Computed values

At the r2SCAN level, KLaZr$_{2}$O$_{6}$ (space group I$\bar{4}$2m) (biaxial ε$_{∥}$ = -1.2%, (001) plane) shows a lattice constant a of 5.677 Å, a lattice constant c of 8.486 Å, a density of 5.542 g/cm³, a mean distance to the nearest neighbour of 2.193 Å, a shortest distance from Zr to its first shell of neighbours of 2.080 Å and a longest distance from Zr to its first shell of neighbours of 2.121 Å.
At the PET-OMat-S+D3(BJ) (machine-learned potential) level, InBAl2As4 (space group Pm) shows an energy of formation of -0.11 eV/atom.
According to PBEsol, BeCd$_{2}$HgSe$_{4}$ (space group Pm) has a calculated smallest direct gap of 0.337 eV.
In the lab, NbSb2 (C2/m) shows a volume of 22.25 Å³/atom (130 K, diffraction). At the SevenNet-l3i5 (machine-learned potential) level, NbSb$_{2}$ (space group C2/m) shows a volume of 23.1 Å³/atom.